Calculations on Ta2O3(TeO3)2 (P21/c) with the study of doping limits (r2SCAN, against HSE06's band edges) yield a n-type doping limit below the conduction-band bottom of 1.01 eV and a p-type doping limit above the valence-band top of 1.78 eV.
With r2SCAN, against HSE06's band edges, we obtain for a substitutional gallium impurity at the carbon site in Ag2ZnC2O6 (R-3, no. 148) a defect's acceptor level, above the valence-band top of 1.51 eV and a defect's deepest level, from the nearer band edge of 1.51 eV.
Calculations on Ga2MnHg4Te8 (I-4m2, no. 119) with r2SCAN+rVV10 yield a formation energy of -0.29 eV/atom.
Calculations on a UThC2(10-17) slab (R-3m, no. 166) with r2SCAN yield a surface energy of 1.46 J/m2.
Calculations on a Cr3Ti2Si(10-12) slab (P6_3/mmc, no. 194) (nonmagnetic calculation) with r2SCAN yield a surface energy of 2.85 J/m2.
Experimentally, CuS (P63/mmc) has a volume of 16.97 Å³/atom (diffraction). With r2SCAN, we obtain for covellite copper monosulfide a volume of 16.8 Å³/atom.
With the study of doping limits (r2SCAN, against HSE06's band edges), we obtain for Zn8Te7S (F-43m, no. 216) a n-type doping limit below the conduction-band bottom of -0.09 eV, a p-type doping limit above the valence-band top of -0.41 eV and a lower doping limit of -0.41 eV.
Calculations on KV4O8 (I4/m) with r2SCAN yield a formation energy of -2.62 eV/atom.